Simulation summary

TPSS run on FeCo₃Si₄ in R3, No. 146 finished: D(E) averaged from about 0.2 eV below to about 0.2 eV above E_F = 0.546 states/eV per atom, spin polarization near the Fermi level = -66.45 %, largest single-site spin moment (m_max) = 0.461 μB
PBEsol run on ordered Cd₀.₅Zn₀.₅Cl₂ in I4̄, No. 82, (100)-plane biaxial strain: -0.5% finished: c = 10.48 Å, mass per unit volume = 3.201 g/cm³, mean nearest-neighbor separation = 2.299 Å, minimum distance from Zn to its nearest neighbors = 2.263 Å, maximum first-shell Zn–neighbour separation r_max = 2.264 Å
GW (G0W0 from LDA) run on CsSnBrI₂ perovskite in P4/mmm, No. 123, (001)-plane biaxial strain: +1.5% finished: theoretical E_gap = 1.03 eV [observed: unstrained CsSnBrI2 (phase not stated): optical gap = 1.37 eV (Tauc plot)]
PBE+D3(BJ) run on Ca₂H₂ClBr in P4mm, No. 99 finished: average volume per atom = 17.5 Å³/atom
revPBE+D3(BJ) run on Al6N3PAs2 in Cm, -4.5% uniaxial strain along [001], other dimensions held finished: theoretical E_gap = 0.51 eV
GLLB-SC run on NaCl-type strontia finished: theoretical E_g (direct) = 6.998 eV [observed: smallest direct gap = 5.79 eV (NaCl type, single crystal, 2 K, direct gap at X point)]
PET-MAD-S 1.6 (machine-learned potential) run on TiTaNbN₃ in C2/m, No. 12 finished: enthalpy of formation = -1.42 eV/atom
PBE run on BiSb₃S₆, freestanding sheet, uniaxial strain of +1% in the sheet plane, transverse to the shortest primitive vector finished: a = 3.862 Å, b-axis lattice constant = 20.63 Å, mean nearest-neighbor separation = 2.515 Å, thickness between the outermost atoms = 6.051 Å, minimum distance from Sb to its nearest neighbors = 2.438 Å, maximum first-shell Sb–neighbour separation r_max = 2.888 Å
MEAM (force field) run on B2 PtAl in Pm-3m, +0.75% biaxial strain in the (001) plane finished: average volume per atom = 14.1 Å³/atom
r²SCAN run on ThPt₂ in Fd3̄m, No. 227, in the unit cell of ThIr₂ (remark: doubtful: differences from other cells or methods may come from unequal k-meshes, smearings or other settings) finished: bulk modulus B_0 = 232 GPa
MACE-MPA-0 (machine-learned potential) run on PbAl₂HfO₆ in P4/mmm, No. 123 (remark: without LO-TO splitting) finished: maximum zone-center phonon frequency (no LO-TO splitting) = 841 1/cm
PET-OMat-S (machine-learned potential) run on ordered PtCoSi₀.₅Sn₁.₅ in Pm, No. 6 finished: bulk modulus B_0 = 127 GPa
WC run on PtCu in P4/mmm, No. 123, under an applied pressure of 3 GPa finished: average volume per atom = 13.1 Å³/atom
GFN1-xTB (tight binding) run on gallium(III) arsenide in P6₃/mmc, No. 194 finished: average volume per atom = 19.8 Å³/atom [observed: GaAs (F-43m): volume = 22.59 Å³/atom (diffraction)]
PET-OMat-S (machine-learned potential) run on Fe₂PtPd₃Ni₂ in Amm2, No. 38 finished: Voigt–Reuss–Hill shear modulus = 73.34 GPa, Young's modulus E in the Hill approximation = 189.3 GPa, polycrystalline Poisson's ratio ν (Hill average) = 0.290, polycrystalline longitudinal sound velocity = 4.673 km/s, polycrystalline shear wave velocity = 2.539 km/s, θ_D^el = 353.6 K
PBEsol run on CoAuTe4 in P21/c finished: mass per unit volume = 9.209 g/cm³, mean nearest-neighbor separation = 2.569 Å, a = 6.636 Å, b-axis lattice constant = 6.451 Å, c = 6.460 Å, conventional unit-cell parameter β = 91.93 degrees
PET-OMat-S (machine-learned potential) run on CuGaAsCl in I2₁2₁2₁, No. 24, -2.4% equibiaxial strain in (100), other strain components zero finished: E_strain = 7.334 meV per atom, mean in-plane stress σ_∥ (positive = tensile) = -2.268 GPa
PBE run on FeCoPtNi in Pmmm, No. 47, under an applied pressure of 4.5 GPa finished: maximum first-shell Co–neighbour separation r_max = 2.597 Å, volumetric change = -2.078 %
HSE06@PBE run on Ga7AlSb8 in Pmm2, -0.8% biaxial strain in the (001) plane finished: theoretical E_gap = 0.88 eV
PET-OMat-S+D3(BJ) (machine-learned potential) run on LiInNCl in R3m, No. 160 (remark: without LO-TO splitting) finished: maximum zone-center phonon frequency (no LO-TO splitting) = 472 1/cm
PBE+U run on Eu₂Mn₉Ru₅ in I4̄2m, No. 121 finished: largest single-site spin moment (m_max) = 6.670 μB
PBE run on Hf4PdCd in C2/m, -2% uniaxial strain along [010] finished: D(E) averaged from about 0.2 eV below to about 0.2 eV above E_F = 0.481 states/eV per atom, E_strain = 3.016 meV per atom, tension-positive uniaxial stress = -2.576 GPa
r²SCAN run on TaN in P63/mmc finished: single-crystal elastic constant C33 = 832.7 GPa, single-crystal elastic constant C44 = 279.7 GPa, polycrystalline Poisson's ratio ν (Hill average) = 0.252, polycrystalline longitudinal sound velocity = 6.450 km/s, polycrystalline shear wave velocity = 3.715 km/s, θ_D^el = 555.6 K
PBE run on Mo₆Mn₆C in Fd3̄m, No. 227 finished: enthalpy of formation = -0.05 eV/atom